DFT results

## CsK2I3 in I4/mmm
r2SCAN+D4 results
average volume per atom: 49.3 Å³ per atom

## Mo6NbTi in Amm2, neutral Mo vacancy (VMo) (site 4 of 4), 32-atom cell, from the pure elements
OFR2 results
remark: doubtful: it includes the strain energy of another functional's geometry
E_form: 3.30 eV

## PtIrBaO6 in P312, neutral native Ba interstitial (Ba_i), 27-atom cell
DFT (PBEsol) results
remark: doubtful: the moment doesn't fit the electron count, so bands are partly filled on this k-mesh
mean density of states in a window of roughly ±0.4 eV centred on EF: 0.549 states/eV per atom
spin polarization ratio near the Fermi energy: -9.54 %
total spin moment per cell: 3.568 μ_B
largest local magnetic moment (spin contribution): 0.478 μ_B

## Co2Ru10MoTa3 in I4/mmm
SevenNet-0 (machine-learned potential) results
polycrystalline shear wave velocity: 1.706 km s⁻¹
θD^el: 237.0 K

## MgO in P63mc, (11-20) surface, 6.5 Å film
DFT (LDA) results
remark: doubtful: it includes the strain energy of another functional's geometry
γ_surf: 1.56 J m-2
measured: MgO (phase not stated): surface energy = 1.2 J/m² (single crystal, 77 K, approximate mean effective surface energy to initiate cleavage, pre-cracked and tested at -196 C, double-cantilever beam cleavage)

## Mg4IrZn in I4/m, Au substituting for Ir, 1 in 10
r2SCAN+rVV10 results
mean density of states in a window of roughly ±0.4 eV centred on EF: 0.391 states/eV per atom

## Hf2TaS4Se2 in C2/m, sheet, 4 layers
SCAN+rVV10 results
E_vac − EF: 5.25 eV

## BiTlLi2Cl6 in R-3, Na atom occupying a Li lattice site (NaLi), 1 in 6
MACE-MPA-0 (machine-learned potential) results
substitution energy E_sub: 0.02 eV

## Ni2PdPtFe2(110) in P4/mmm, 7.4 Å film
DFT (r2SCAN) results
γ_surf: 2.05 J m-2

## Cu2LiKCl4 in I222, neutral Li on the Cu site (LiCu), 32-atom cell, from the pure elements
DFT (LDA) results
remark: doubtful: it includes the strain energy of another functional's geometry
E_form: -2.40 eV

## Pt3PdTe5Se3 in R3
PBEsol+DMFT results
maximum PM-phase persistent d-shell moment: 0.037 μ_B
instantaneous d-shell moment (maximum over sites): 0.804 μ_B
QP mass enhancement: 1.006

## FePdNi3 in P-1
EAM (force field) results
K0: 147 GPa

## Al3B3N3SbP2 in P31m
hybrid DFT (HSE06) results
theoretical energy band gap: 1.33 eV

## GeAsSe in C2/m, freestanding sheet, 3 layers
HSE06+D3 results
energy of cleavage: 0.26 J m-2

## Cu8BaP4(100) in P-1, 10.1 Å film
DFT (r2SCAN) results
mean density of states in a window of roughly ±0.2 eV centred on EF: 0.360 states/eV per atom

## chalcopyrite silver indium disulfide, vanadium atom occupying an In lattice site, 1 in 10
PBEsol+DMFT results
maximum PM-phase persistent d-shell moment: 2.043 μ_B
instantaneous d-shell moment (maximum over sites): 2.364 μ_B

## L12 trinickel silicide, Bi atom occupying a Ni lattice site (BiNi), 1 in 24
DFT (r2SCAN) results
mean density of states in a window of roughly ±0.4 eV centred on EF: 0.582 states/eV per atom

## La4Ti3O12 in R-3
DSH results
theoretical energy band gap: 5.51 eV
measured: band gap = 3.95 eV (powder, diffuse reflectance onset)

## Sn2Ge3 in Cm, neutral Sn on the Ge site (SnGe) (site 2 of 6), 30-atom cell, Sn-rich
PET-OMat-S (machine-learned potential) results
E_form: 0.22 eV

## La2Pt3AuSi4 in P-4m2, neutral Pt-on-Si antisite (site 1 of 3), 30-atom cell, from the pure elements
DFT (r2SCAN) results
E_form: 1.24 eV

## Al4YMg(10-10) in P-3m1, 4.8 Å film
DFT (PBEsol) results
E_vac − EF: 3.63 eV

## SrNaAs(110) in F-43m, 12.6 Å film
SOGGA results
theoretical energy band gap: 0.83 eV

## AuPdV2S4 in P-3m1
SG4 results
mean density of states in a window of roughly ±0.4 eV centred on EF: 0.383 states/eV per atom

## Hf5C4N in I4/m, (110) surface, 10.3 Å film
DFT (PBEsol) results
E_vac − EF: 3.54 eV